DFT results

| compound | symmetry | system | functional | result | measured |
|---|---|---|---|---|---|
| MgZnSe2 | P-4m2 | - | DD-RSH-CAM | theoretical band gap 3.43 eV | - |
| tetragonal W2SnP | P4mm | - | HSE06 | elastic Debye temperature 395.7 K | - |
| trigonal TiSi5C6 | P3m1 | - | GW (G0W0 from r2SCAN) | theoretical band gap 2.12 eV | - |
| trigonal Sn4TiS4Se6 | P3m1 | at p = 4 GPa | HSE06+D3(BJ) | theoretical smallest direct gap 0.829 eV | - |
| YZn5Sb | P4/mmm | - | SevenNet-0 (machine-learned potential) | formation energy -0.10 eV/atom | - |
| cubic barium disilicide | - | - | PBEsol | longitudinal speed of sound in a polycrystal 4.926 km/s; transverse speed of sound in a polycrystal 2.846 km/s; elastic Debye temperature 323.3 K | BaSi2 (Pnma): longitudinal speed of sound 4.1 km/s (measured sound velocity), Debye temperature 260 K |
| LaH2I | R-3m | - | r²SCAN | electron effective mass 1.88 m_e | - |
| monoclinic SrCaSe4 | P2/c | - | r²SCAN | volume 28.7 Å³/atom | - |